First-principles data

Compound  Symmetry  System  Functional  Mean atomic volume [Å³/atom]  experiment
K<sub>2</sub>PdC<sub>2</sub>  P-3m1, no. 164  -1.2% uniaxial strain along [0001]  rSCAN  23  -
HfZr<sub>3</sub>CN<sub>3</sub>  R3m, no. 160  +1.5% uniaxial strain along [1-100]  PET-OMat-S (machine-learned potential)  12  -
Nb<sub>3</sub>Ru<sub>6</sub>Co<sub>2</sub>Ni  Pmm2, no. 25  -  DFT-PBE  14  -
CsCl-type ZrPd  -  -  DFT-PBE  19  -
In2Ga3AlN6  Cm  +0.75% biaxial strain in the (100) plane  MACE-MPA-0 (machine-learned potential)  13  -
beta-trisilicon tetranitride  P6<sub>3</sub>/m, no. 176  at 4 GPa  GFN1-xTB (tight binding)  11  Si3N4 (P63/m) at ambient pressure: volume 10.39 Å³/atom (150 K, diffraction)
GaB<sub>2</sub>Sb<sub>2</sub>P  Amm2, no. 38  -  r²SCAN+rVV10  23  -
VSi<sub>2</sub>C<sub>2</sub>Sn  P3m1, no. 156  -  MACE-MPA-0 (machine-learned potential)  15  -
beta-quartz GeO2  P6222  -  DFT-PBEsol  16  GeO2 (P42/mnm): volume 9.22 Å³/atom (diffraction)
fcc iridium  Fm-3m, no. 225  -  DFT (LDA)  14  volume 14.15 Å³/atom (diffraction)
Cd<sub>3</sub>Se<sub>2</sub>Te  Cmc2<sub>1</sub>, no. 36  -3.6% uniaxial strain along [100]  PET-OMAD-S+D3(BJ) (machine-learned potential)  29  -
Ti<sub>3</sub>Pb  P6<sub>3</sub>/mmc, no. 194  -  EAM (force field)  22  -